Calculated properties

We ran DFT (PBEsol) on Zn₂InP₂ (space group I4/mmm) and found that its theoretical energy band gap is 0.00 eV.

We ran evGW0@PBEsol on hexagonal WO3 (space group P6/mmm) and found that its theoretical energy band gap is 1.54 eV. Measurements on WO3 (hexagonal, P6/mmm) find a band gap of 2.74 eV (nanostructure, UV-vis diffuse reflectance).